{"formula": "W7Tc2Si", "sg": "P4/mmm, tetragonal", "xc": "r²SCAN", "atomic volume [Å³/atom]": 15}
{"formula": "Ag2BeSiO4", "sg": "I-42d", "xc": "r²SCAN", "atomic volume [Å³/atom]": 12}
{"formula": "Mg2Sc2Te5", "sg": "P6_3/mmc, hexagonal", "xc": "r2SCAN+rVV10", "atomic volume [Å³/atom]": 28}
{"formula": "γ′-V2O5", "sg": "Pnma, orthorhombic", "xc": "r²SCAN", "atomic volume [Å³/atom]": 14, "expt.": "V2O5 (Pmmn): volume = 12.91 Å³/atom (diffraction)"}
{"formula": "TiGe", "sg": "Pnma", "xc": "r²SCAN", "atomic volume [Å³/atom]": 16}
{"formula": "AgInW2O8", "sg": "P2/c, monoclinic", "xc": "HSE06", "atomic volume [Å³/atom]": 13, "expt.": "volume = 12.95 Å³/atom (diffraction)"}
{"formula": "Ba16LaCu7TaTe7O48", "sg": "P2/m", "xc": "r2SCAN+U", "atomic volume [Å³/atom]": 14}
{"formula": "Zr4AgC2", "sg": "P6_3/mmc, hexagonal", "xc": "r²SCAN", "atomic volume [Å³/atom]": 17}
{"formula": "zinc-blende CdS", "xc": "r²SCAN", "atomic volume [Å³/atom]": 25, "expt.": "volume = 24.81 Å³/atom (diffraction)"}
{"formula": "BaSr8Mo3O18", "sg": "P1", "xc": "r²SCAN", "atomic volume [Å³/atom]": 14}
{"formula": "La3GdW6O24", "sg": "P1", "xc": "HSEsol", "atomic volume [Å³/atom]": 15}
{"formula": "ScTaRe3Al", "sg": "P63mc", "xc": "r²SCAN", "atomic volume [Å³/atom]": 16}